First-principles data

With r2SCAN+D3(BJ), we obtain for As8Te3 (space group R-3m) (at 2 GPa) (remark: doubtful: the k-mesh, or the interpolation on it, may be too coarse) a near-Fermi-level density of states (DOS, window half-width ≈ 0.4 eV) of 0.210 states/eV per atom.
With rev-vdW-DF2, we obtain for Ba2 Cl2 P1 Tl1 (space group No. 187) (uniaxial ε_[1-100] = -2.25%, ε_⊥ = 0) a computed lowest direct bandgap of 0.492 eV.
Calculations on cubic spinel cadmium indate (external pressure of 4 GPa) with r²SCAN yield a V/N of 13.7 Å^3/atom. In experiments on CdIn2O4 (Fd-3m) at ambient pressure, the volume is 13.75 Å³/atom (diffraction).
Calculations on NiWO4 (space group P2/c) (at 2 GPa) with GGA-PBEsol yield a magnetic moment of 0.33 Bohr magnetons per atom.
With r²SCAN, we obtain for Hf4 Ru5 Zn1 (space group No. 123) (external pressure of 5 GPa) a V/N of 15.8 Å^3/atom.
Calculations on C2 Cl2 F1 N1 S1 (space group No. 19) ((001) plane strained biaxially by +3.6%) with PET-MAD-S 1.6+D3(BJ) (machine-learned potential) yield a strain energy E_s of 1.932 meV per atom and a direction-averaged in-plane stress σ_ip (positive for tension) of 0.382 GPa.
Calculations on As1 Sb2 Se2 (space group No. 12) with rev-vdW-DF2 yield an E_form of -0.18 eV per atom.
With r²SCAN, we obtain for Cd1 Na2 S1 Se3 Sn1 (space group No. 8) a V/N of 29.5 Å^3/atom.
With PET-OMat-S (machine-learned potential), we obtain for Co1 Ir2 Nb1 (space group No. 40) a Debye temperature (elastic) of 409.3 K.
Calculations on Pb4Hf3RuO12 (space group P4/mmm) with r²SCAN yield a near-Fermi-level density of states (DOS, window half-width ≈ 0.4 eV) of 0.221 states/eV per atom.
Calculations on C4 V3 W1 (space group No. 123) with HSE (remark: without LO-TO splitting) yield a highest Γ-point phonon frequency of 730 1/cm.
With GGA-PBEsol, we obtain for a 2D form of zirconium disulfide a valence band maximum below the vacuum level of 6.38 eV.